DFT results

Within SCAN, BaFe2PAs (I4mm) is found to have a volume of 18.4 Å³ per atom.

In the lab, CsPbCl3 (cubic perovskite, Pm-3m) shows a density of 4.168 g/cm³ (323 K, X-ray). CsPbCl3 (Amm2) was studied in PBE, where its density equals 4.040 g/cm³, its mean distance to the nearest neighbour equals 3.035 Å, its lattice constant a equals 5.792 Å, its lattice constant b equals 11.26 Å, its lattice constant c equals 11.26 Å and its shortest distance from Pb to another atom equals 2.890 Å.

Within PBE, YV6Sn6 (P6/mmm) is found to have a largest spin moment on one atom of 0.000 μB.

Within PBE, HfSiC2 (P3m1) is found to have a mean electron effective mass of 0.82 electron masses.

ordered In0.25Ga0.75Se (P3m1) was studied in HSE06@PBE, where its calculated band gap equals 1.37 eV.

Within HSE06, ScAlO3 (R3m) is found to have a calculated band gap of 5.85 eV.

IrPt2PdSi4 (Pm) (+1.5% uniaxial strain along [001]) was studied in PBE, where its volume equals 15.1 Å³ per atom.

LiAsO2 (P4mm) was studied in PBE+D3(BJ), where its volume equals 11.8 Å³ per atom.

Within r2SCAN, SrSn2Si2 (P-3m1) (+2.25% uniaxial deformation along [0001]) (remark: doubtful) is found to have a density of states within about 0.2 eV of the Fermi level of 0.251 states/eV per atom.

When LaIrSi3 (I4mm) is measured, the volume is 18.04 Å³/atom (diffraction). Within RPBE, LaIrSi3 (I4mm) is found to have a volume of 18.6 Å³ per atom.

Ag3As (Pmm2) (under biaxial strain of +2% in the (001) plane) was studied in PBEsol, where its calculated band gap equals 0.00 eV.

Within PBE, KZrPBr2 (P-6m2) is found to have a formation energy of -1.26 eV per atom.

Within CHGNet 0.3.0 (machine-learned potential), InGa2As3 (I-4m2) (under biaxial strain of +0.8% in the (001) plane) is found to have an energy relative to the unstrained cell of 0.273 meV/atom and a mean in-plane stress, positive in tension of 0.197 GPa.

Within PET-OMat-S (machine-learned potential), β-Si3N4 ((0001) biaxial strain, ε∥ = +1%, ε⊥ = 0) is found to have an energy relative to the unstrained cell of 3.729 meV/atom and a mean in-plane stress, positive in tension of 5.516 GPa.

HfSSe (P3m1) (under biaxial strain of -2.4% in the (0001) plane) was studied in MACE-MPA-0+D3(BJ) (machine-learned potential), where its volume equals 21.9 Å³ per atom.

A sheet of ordered W0.5Mo0.5Te2 (+4% in-plane biaxial strain) was studied in PW91, where its energy relative to the unstrained cell equals 41.59 meV/atom and its mean in-plane stress, positive in tension equals 3.810 N/m.

Within LDA, Na6ZnSb2 (C2/m) is found to have a volume of 26.0 Å³ per atom.

Within optB88-vdW, WSSe (P-3m1) (remark: doubtful: it includes the strain energy of another functional's geometry) is found to have an energy relative to the P-6m2 order of -3.154 meV/atom.

Within PBE+D3(BJ), ordered MoS0.75SeTe0.25 (Pm) (+1% uniaxial deformation along [010]) is found to have a longest distance from Se to its first shell of neighbours of 2.539 Å and a mean transverse strain of -0.189 %.

ordered K1.5Na1.5Bi (P-6m2) was studied in PET-OMat-S (machine-learned potential), where its formation energy equals -0.33 eV per atom.

ordered In0.5Ga0.5ClBr (C2/m) was studied in rev-vdW-DF2, where its lattice constant a equals 11.60 Å, its lattice constant b equals 3.702 Å, its lattice constant c equals 8.172 Å, its density equals 4.245 g/cm³, its mean distance to the nearest neighbour equals 2.594 Å and its β of the conventional cell equals 112.2 °.

AgAu4Al (P-6m2) was studied in PBE, where its density of states within about 0.2 eV of the Fermi level equals 0.292 states/eV per atom.

Within PBEsol, K5SnAs3 (P21/c) (+0.5% biaxial strain in the (001) plane) is found to have a mean electron effective mass of 0.13 electron masses.

Experiment gives Mo (Im-3m) a = 3.147 Å (bcc, powder, 298 K, filings annealed 1000 C for 3 h) and a density of 10.2 g/cm³ (bcc, 298 K). body-centered cubic Mo (bcc starting configuration) was studied in PBEsol, where its lattice constant a equals 3.130 Å, its density equals 10.39 g/cm³, its mean distance to the nearest neighbour equals 2.710 Å and its shortest distance from Mo to another atom equals 2.710 Å.